First-principles data

Formula & Space group & System & measured & Theory & Remark & Result \\
\hline
GaSbNP & P3m1 & - & - & PBEsol & - & lowest Γ-point phonon frequency excluding acoustic modes (imaginary reported as negative) 34.88 cm⁻¹ \\
YAsTe & P4/nmm & under an applied pressure of 4.5 GPa & - & PBEsol & - & relative volume change -5.329 % \\
Nb2CSi & P63/mmc & - & - & mBEEF & - & average volume per atom 13.6 Å³ per atom \\
La3Zn2Ga & P4/mmm & - & - & r2SCAN+D3(BJ)-ATM & - & average volume per atom 26.2 Å³ per atom \\
La2AuSi3 & P-6m2 & - & - & PBEsol & - & average volume per atom 21.9 Å³ per atom \\
CdAl4P4Se & R3m & - & - & r²SCAN & - & average volume per atom 21.8 Å³ per atom \\
NaSrAlH6 & F-43m & - & - & LDA & - & mean electronic dielectric constant ε∞ 4.124; directionally averaged long-wavelength refractive index 2.031; linear birefringence (e-ray index minus o-ray index) 0.000 \\
aluminum(III) oxide (Al2O3) & R3m & +1.2% biaxial strain parallel to (10-10) & unstrained Al2O3 (hR10, R-3c): band gap = 8.7 eV (ceramic, >99% purity) & HSE06 & - & calculated minimum direct energy gap 5.965 eV; energy relative to the unstrained structure 2.953 meV atom⁻¹; average in-plane stress (tensile positive) 4.333 GPa \\
MgPbCdZnTe4 & P2/m & - & - & MACE-MPA-0 (machine-learned potential) & - & enthalpy of formation -0.39 eV per atom \\
CaAu2SiSTe3 & Cm & - & - & evGW@r2SCAN & - & calculated minimum direct energy gap 1.502 eV \\
GaAl3N4 & R-3m & ε_[1-100] = +1.5%, uniaxial & GaAl3N4 (alloy, P63mc): band gap = 5.2 eV (film, doped, 295 K, photoluminescence) & BLYP+D3(BJ) & - & calculated minimum direct energy gap 3.709 eV \\
BaFe2Si2N & I4/mmm & - & - & HSE06 & doubtful & average volume per atom 17.0 Å³ per atom \\